DFT results

Formula & Space group & Case & Theory & Computed band gap [eV] & experimental value \\
\hline
rhombohedral K$_2$Sn$_2$O$_3$ & R$\bar{3}$m & - & HSE06@PBE & 1.89 & - \\
zincblende CdS & - & - & HSE06@PBE & 2.02 & band gap = 2.42 eV (sphalerite, 298 K) \\
WSi2 & - & (110) film, about 9 Å thick, with Ta for the outermost W & DFT (LDA) & 0.00 & - \\
cubic GaN & - & - & GW (G0W0 from PBE) & 2.85 & band gap = 3.23 eV (cubic, 300 K) \\
ZrNCl & R$\bar{3}$m & freestanding sheet, 1 layer & DFT (LDA) & 1.86 & bulk ZrNCl (R-3m): band gap = 2.5 eV \\
Hf$_3$ZrSSe$_7$ & Cm & freestanding sheet, 2 layers & HSE06@PBE & 1.20 & - \\
anatase-type SnO2 & I41/amd & - & DFT-PBEsol & 1.49 & SnO2 (tetragonal, P42/mnm): band gap = 3.6 eV \\
rock-salt LiCl & Fm-3m & (110) surface, 14.3 Å film & HSE06@PBE & 6.40 & bulk LiCl (rock salt, Fm-3m): band gap = 9.4 eV (mostly low-temperature values) \\